Crystal & Symmetry & Case & Functional & Remark & Result & expt. \\
\hline
Y$_2$SCl$_2$ & R$\bar{3}$m & - & r2SCAN with the coupling to phonons & - & electronic heat capacity coefficient calculated with r2SCAN, after any correction for spin-orbit interaction 6.90 mJ/(mol K²) & - \\
AlGa$_3$N$_4$ & Pm & - & an optimally tuned hybrid (PBE-based, with a spin-orbit correction) & - & min. direct gap minus E$_g$ (optimally tuned hybrid DFT) 0.00 eV & - \\
beta-GaO$_2$H & - & - & HSE06 & - & calculated electronic band gap 5.20 eV & GaO2H (Pnma): band gap = 4.9 eV (nanostructure, UV-vis absorption) \\
smirnite (Bi$_2$O$_5$Te) & - & - & PBE0 & - & E$_f$ -1.13 eV/atom & - \\
B2 GaRh & - & - & r²SCAN & - & calculated electronic band gap 0.00 eV & - \\
GaInCu$_2$S$_4$ & I$\bar{4}$2m & (001) surface plane & r²SCAN & - & ionization potential 4.96 eV & - \\
Cs2TaCl4F2 & C2/m & - & HSE06 & - & calculated min. direct gap 2.49 eV & - \\
AgScSe2 & P-3m1 & - & HSE06 & - & calculated electronic band gap 1.53 eV & - \\
Ga$_3$Fe$_2$Ge & Fd$\bar{3}$m & - & r²SCAN & - & maximum local magnetic moment 1.94 Bohr magnetons; net magnetization 0.00 T; min(E$_{non}$-FM) − E$_{FM}$ -131 meV per magnetic atom & - \\
Sc3Au4Ga7 & C2/m & - & r²SCAN & - & ρ 9.40 g/cc; energy above the convex hull of competing phases 36 meV per atom; cohesive energy E$_c$ 3.80 eV/atom; DOS at E$_F$ 0.30 per eV per atom & - \\
GaCdSbS & Pmn2$_1$ & - & r²SCAN & - & volume per atom 27.1 A^3/atom & - \\
Ti$_4$C$_3$N & R$\bar{3}$m & - & isotropic Eliashberg theory in r2SCAN & - & isotropic Eliashberg T$_c$ (r2SCAN, SOC-corrected where applicable) 0.0 K & - \\
Cu2TcBr6 & P21/c & temperature: 300 & Boltzmann equation in r2SCAN & - & mode-averaged phonon linewidth normalized by frequency at 300 K with the r2SCAN meta-GGA 5.6 %; wave-like tunneling fraction of the lattice thermal conductivity at 300 K calculated with r2SCAN 14.69 % & - \\
BiInTi$_6$ & Pm$\bar{3}$ & (100) surface plane & r²SCAN & - & surface energy per unit area 1.54 J m⁻² & - \\
Sc$_6$AsS$_3$ & P2$_1$/m & (001) surface plane & r²SCAN & - & surface energy per unit area 1.18 J m⁻² & - \\
cristobalite-type BPO$_4$ & I$\bar{4}$ & - & r²SCAN & - & E$_f$ -2.47 eV/atom & - \\
SnPbTe$_2$ & R$\bar{3}$m & temperature: 600, bands: hse06, doping: 19 & r2SCAN's bands fitted to HSE06's (with spin-orbit coupling) & - & HSE06+SOC band gap of the bands used (negative for band overlap) 0.06 eV & - \\
Bi$_3$Ir & Pnma & - & r2SCAN, with independent particles & - & imaginary refractive index k of the film at 193 nm 2.06; thin-film refractive index (n) at λ = 193 nm 1.12; absorber thickness for OD = 3 at λ = 193 nm 54 nm & - \\
GaCu$_2$BSe$_4$ & I$\bar{4}$ & - & a thermal average over PBEsol's bands (fitted to HSE06's) & - & electron conductivity mass m*$_c$ from the HSE06 band structure 0.170 mₑ & - \\
Mg$_5$BaP$_4$ & P$\bar{3}$m1 & - & r²SCAN & - & bulk modulus 60 GPa & - \\
GeSbTe & C2/m & (100) surface plane & r2SCAN+rVV10 & - & surface energy per unit area 0.21 J m⁻² & - \\
Ga$_2$SrS$_4$ & Cccm & (011) surface plane & r2SCAN+rVV10 & - & ionization potential 6.67 eV & - \\
VNaCs$_2$O$_4$ & P2$_1$/m & - & r2SCAN+rVV10 & - & calculated electronic band gap 4.37 eV & - \\
TbCsTe$_4$ & P4/nbm & - & HSE06 & 4f levels left out & calculated electronic band gap 0.73 eV & - \\
CuTbAsH & P4/nmm & - & r²SCAN & - & ρ 8.41 g/cc; energy above the convex hull of competing phases 31 meV per atom; DOS at E$_F$ 0.03 per eV per atom & - \\
Ge$_3$Te$_4$ & R$\bar{3}$m & temperature: 300 & Boltzmann equation in the hybrid HSE06+D3 & - & average fractional linewidth Γ/ω at T = 300 K from the HSE06 phonon BTE 1.83 %; off-diagonal fraction κ$_{OD}$/κ$_L$ at 300 K from phonon Boltzmann transport at the HSE06 level 6.83 % & - \\
Mn$_2$La$_2$O$_3$Se$_2$ & I4/mmm & - & r²SCAN & - & maximum local magnetic moment 3.92 Bohr magnetons; net magnetization 0.00 T; min(E$_{non}$-FM) − E$_{FM}$ -172 meV per magnetic atom & ordered moment = 4.223 μB (for Mn, 12 K, time-of-flight neutron powder diffraction) \\
Mg$_3$TeSe$_2$ & Cmc2$_1$ & - & r2SCAN+rVV10 & - & E$_f$ -1.30 eV/atom & - \\
Ba2ZnMoO6 & Fm-3m & - & r2SCAN+rVV10 & - & bulk modulus 147 GPa & - \\
Al$_4$Ti$_8$C$_3$O & P$\bar{3}$m1 & - & r²SCAN & - & volume per atom 13.6 A^3/atom & - \\
wurtzite BeTe & P6$_3$mc & - & G0W0 with spin-orbit coupling & - & calculated electronic band gap 2.94 eV & BeTe (F-43m): band gap = 2.8 eV \\
Zn2GeSiN4 & P21 & - & r²SCAN & - & bulk modulus 200 GPa & - \\